Computed values

Task: estimate the optB88-vdW result for CaSrPb2O6 (#123) (on the lattice of CaSrTi2O6).
Answer: calculated band gap E_g 0.56 eV

Q: What does MACE-MPA-0 (machine-learned potential) give for cubic CaRuO3 (#221)?
A: The atomic volume is 12.2 Å3/atom.
When CaRuO3 (Pnma) is measured, the volume is 11.29 Å³/atom (diffraction).